r2SCAN predicts that scheelite-type yttrium arsenate has a lattice thermal conductivity along the a axis at 300 K from the Boltzmann transport equation with r2SCAN of 12.96 W/(m K), a r2SCAN lattice thermal conductivity κ_L in the b direction at 300 K from the phonon Boltzmann equation of 12.96 W/(m K), a κ_L,c(300 K) from DFT (r2SCAN) + phonon BTE of 8.88 W/(m K), a phonon mean free path at which the normalized cumulative κ_L reaches 0.5 (BTE with r2SCAN, T = 300 K) of 29.3 nm, a mean κ_lat at 300 K with no phonon–isotope scattering (r2SCAN phonon BTE) of 11.61 W/(m K) and a Γ_4ph/Γ_total of heat-carrying phonons at 300 K (r2SCAN, BTE) of 2.8 %. r²SCAN+D4 gives GeAs2 (space group Pbam) a lattice thermal conductivity along the a axis at 300 K from the Boltzmann transport equation with r2SCAN of 4.43 W/(m K), a r2SCAN lattice thermal conductivity κ_L in the b direction at 300 K from the phonon Boltzmann equation of 1.43 W/(m K), a κ_L,c(300 K) from DFT (r2SCAN) + phonon BTE of 30.19 W/(m K), a Γ_4ph/Γ_total of heat-carrying phonons at 300 K (r2SCAN, BTE) of 7.0 %, a phonon mean free path at which the normalized cumulative κ_L reaches 0.5 (BTE with r2SCAN, T = 300 K) of 70.8 nm and a mean κ_lat at 300 K with no phonon–isotope scattering (r2SCAN phonon BTE) of 12.51 W/(m K). r²SCAN+rVV10 gives hexagonal LiSnN (space group P6_3mc) a lattice thermal conductivity along the a axis at 300 K from the Boltzmann transport equation with r2SCAN of 9.76 W/(m K), a r2SCAN lattice thermal conductivity κ_L in the b direction at 300 K from the phonon Boltzmann equation of 9.76 W/(m K), a κ_L,c(300 K) from DFT (r2SCAN) + phonon BTE of 4.12 W/(m K), a phonon mean free path at which the normalized cumulative κ_L reaches 0.5 (BTE with r2SCAN, T = 300 K) of 40.6 nm, a mean κ_lat at 300 K with no phonon–isotope scattering (r2SCAN phonon BTE) of 7.97 W/(m K) and a Γ_4ph/Γ_total of heat-carrying phonons at 300 K (r2SCAN, BTE) of 9.4 %. r2SCAN gives triclinic bismuth niobate a lattice thermal conductivity along the a axis at 300 K from the Boltzmann transport equation with r2SCAN of 2.01 W/(m K), a r2SCAN lattice thermal conductivity κ_L in the b direction at 300 K from the phonon Boltzmann equation of 1.91 W/(m K), a κ_L,c(300 K) from DFT (r2SCAN) + phonon BTE of 1.71 W/(m K), a phonon mean free path at which the normalized cumulative κ_L reaches 0.5 (BTE with r2SCAN, T = 300 K) of 14.0 nm, a mean κ_lat at 300 K with no phonon–isotope scattering (r2SCAN phonon BTE) of 1.87 W/(m K) and a Γ_4ph/Γ_total of heat-carrying phonons at 300 K (r2SCAN, BTE) of 12.0 %. r2SCAN gives tetragonal In2SnSe (space group I-42d) (remark: without scattering by electrons) a lattice thermal conductivity along the a axis at 300 K from the Boltzmann transport equation with r2SCAN of 4.01 W/(m K), a r2SCAN lattice thermal conductivity κ_L in the b direction at 300 K from the phonon Boltzmann equation of 4.01 W/(m K), a κ_L,c(300 K) from DFT (r2SCAN) + phonon BTE of 3.79 W/(m K), a mean κ_lat at 300 K with no phonon–isotope scattering (r2SCAN phonon BTE) of 3.96 W/(m K) and a highest principal lattice thermal conductivity (LTC) at 300 K from an r2SCAN phonon BTE calculation of 4.01 W/(m K). r²SCAN+D4 predicts that GaS (space group R3m) has a lattice thermal conductivity along the a axis at 300 K from the Boltzmann transport equation with r2SCAN of 40.69 W/(m K), a r2SCAN lattice thermal conductivity κ_L in the b direction at 300 K from the phonon Boltzmann equation of 40.69 W/(m K), a κ_L,c(300 K) from DFT (r2SCAN) + phonon BTE of 2.43 W/(m K), a Γ_4ph/Γ_total of heat-carrying phonons at 300 K (r2SCAN, BTE) of 10.7 %, a phonon mean free path at which the normalized cumulative κ_L reaches 0.5 (BTE with r2SCAN, T = 300 K) of 125.9 nm and a mean κ_lat at 300 K with no phonon–isotope scattering (r2SCAN phonon BTE) of 30.08 W/(m K). In experiments on GaS (P63/mmc), the thermal conductivity is 10 W/(m K) (single crystal, in the basal plane, 295 K, steady-state heat flow). r2SCAN predicts that tetragonal CuIn5Se8 (space group P-42m) has a lattice thermal conductivity along the a axis at 300 K from the Boltzmann transport equation with r2SCAN of 3.72 W/(m K), a r2SCAN lattice thermal conductivity κ_L in the b direction at 300 K from the phonon Boltzmann equation of 3.72 W/(m K), a κ_L,c(300 K) from DFT (r2SCAN) + phonon BTE of 3.26 W/(m K), a phonon mean free path at which the normalized cumulative κ_L reaches 0.5 (BTE with r2SCAN, T = 300 K) of 75.1 nm, a mean κ_lat at 300 K with no phonon–isotope scattering (r2SCAN phonon BTE) of 3.61 W/(m K) and a Γ_4ph/Γ_total of heat-carrying phonons at 300 K (r2SCAN, BTE) of 15.7 %. r2SCAN predicts that CrGeO4 (space group I41md) (remark: without scattering by electrons or spins) has a lattice thermal conductivity along the a axis at 300 K from the Boltzmann transport equation with r2SCAN of 24.70 W/(m K), a r2SCAN lattice thermal conductivity κ_L in the b direction at 300 K from the phonon Boltzmann equation of 24.70 W/(m K), a κ_L,c(300 K) from DFT (r2SCAN) + phonon BTE of 32.20 W/(m K), a mean κ_lat at 300 K with no phonon–isotope scattering (r2SCAN phonon BTE) of 27.87 W/(m K) and a highest principal lattice thermal conductivity (LTC) at 300 K from an r2SCAN phonon BTE calculation of 32.20 W/(m K).